Calculated properties

| Formula | Symmetry | System | Functional | Volume [Å³ per atom] | experimental value |
|---|---|---|---|---|---|
| AuAgZnIn intermetallic | No. 216 | - | r2SCAN+SOC | 17.6 | - |
| Rh2O3(II)-type Ga₂O₃ | - | biaxially strained by +2% in the (100) plane | r2SCAN | 9.6 | unstrained Ga2O3 (C2/m): volume 10.44 Å³/atom (273 K, diffraction) |
| ZrAuGe2 | P4/nmm | - | MACE-MPA-0 (machine-learned potential) | 18.3 | - |
| BaRhCu₂ intermetallic | No. 166 | - | BEEF-vdW | 22.5 | - |
| monoclinic AlNbO₄ | - | - | SevenNet-l3i5 (machine-learned potential) | 12.2 | - |
| Rb₂SeBr₄ | No. 139 | - | SevenNet-l3i5 (machine-learned potential) | 41.5 | - |
| In2Ga2P3As | Cmm2 | - | PBEsol | 23.3 | - |
| Ba₂NiPt₂ intermetallic | No. 164 | - | HSE06 | 32.1 | - |